DFT results

- ordered Si0.5Ge0.5 (Pmma, #51), (100) surface plane, H-terminated 7.8 Å slab: DFT-PBEsol theoretical energy gap 0.99 eV [experiment: Si0.5Ge0.5 (alloy, amorphous): optical gap = 1.45 eV (film, hydrogenated a-Si,Ge:H, about 50 at.% Ge, glow discharge, Tauc plot)]
- orthorhombic nickel germanide (Pnma, #62), (110) surface plane, 4.3 Å thick: DFT-PBEsol theoretical energy gap 0.00 eV
- CuAg3Cd2Ge2S2Te6 (P1, #1): DFT-HSE06 theoretical energy gap 0.71 eV
- BaAgP (P63/mmc): MGGAC theoretical energy gap 0.57 eV
- potassium cyanide (Pmmn, #59), (001) surface plane, 15.8 Å thick: DFT-HSE06 theoretical energy gap 6.35 eV
- lead metastannate (I4/mcm, #140): DFT-r2SCAN theoretical energy gap 2.28 eV [experiment: PbSnO3 (Fd-3m): band gap = 2.8 eV (powder, UV-vis diffuse reflectance)]
- ordered Mg0.5Hg0.5S (Pna2_1, #33): HSE12s theoretical energy gap 2.46 eV
- Sr2HfBiO6 (P2_1/c, #14), (010) surface plane, 6.0 Å thick: DFT-HSE06 (remark: doubtful: a missing or small moment may come from starting with too little spin, or none) theoretical energy gap 0.00 eV
- ScAl3Te6 (R3, #146): CAM-B3LYP theoretical energy gap 3.14 eV
- Ni2AuSn4 (R-3m, #166), (10-11) surface plane, 10.9 Å thick: r2SCAN+rVV10 theoretical energy gap 0.00 eV
- ordered ZnSe0.5Te0.5 (I-42d, #122): PBEsol0 theoretical energy gap 2.82 eV [experiment: ZnSe0.5Te0.5 (alloy, F-43m): band gap = 2.3 eV]
- Ta2NbMo5 (I4/mmm, #139), (100) surface plane, 9.0 Å thick: DFT-r2SCAN theoretical energy gap 0.00 eV